First-principles data

orthorhombic BeSnCTe (I2₁2₁2₁), at p = 3 GPa by r2SCAN meta-GGA (remark: doubtful) => density of states within about 0.2 eV of the Fermi energy 0.102 states/eV per atom
trigonal Mg₂SiO₄ (P3̄m1), ε_biax = +3% in the (101̄0) plane by rigid-ion Morse (force field) => lowest optical phonon frequency at Γ (imaginary shown as negative) 86.29 cm⁻¹
cubic GaSb (Pa3̄) by PET-OMat-S (machine-learned potential) => average volume per atom 27 Å³ per atom
Cs2PdF6 (Fm-3m), +1% uniaxial strain along [111] by WC => average volume per atom 19 Å³ per atom; vs measured: unstrained Cs2PdF6 (Fm-3m): volume 20.25 Å³/atom (diffraction)
NaTi2VF11 (C2/m) by PBE+U => maximum local spin moment 2.610 μ_B
monoclinic TaNbSb₂O₁₀ (Pm), ε_biax = +1.2% in the (001) plane by PET-MAD-S 1.6 (machine-learned potential) => E(ε) − E(0) 4.468 meV/atom, average in-plane stress (tensile positive) 4.365 GPa
rhombohedral ordered Mg₀.₈Zn₀.₂O (R3̄m) by DFT (PBEsol) => electron effective mass m* 0.36 mₑ
Ni by DFT-LDA => C12 208.3 GPa, C44 159.0 GPa, maximum local spin moment 0.634 μ_B, Poisson's ratio (Hill) 0.305, aggregate compressional wave velocity VP 6.483 km s⁻¹, aggregate shear-wave velocity VS 3.436 km s⁻¹; vs measured: C12 147.3 GPa (cubic, single crystal, 298 K), C44 124.2 GPa (single crystal, 298 K), ordered moment 0.62 μB (for Ni, neutron scattering), Poisson's ratio 0.31 (fcc, 298 K), longitudinal speed of sound 5480 m/s (polycrystal, unmagnetized), transverse speed of sound 3 km/s (isotropic)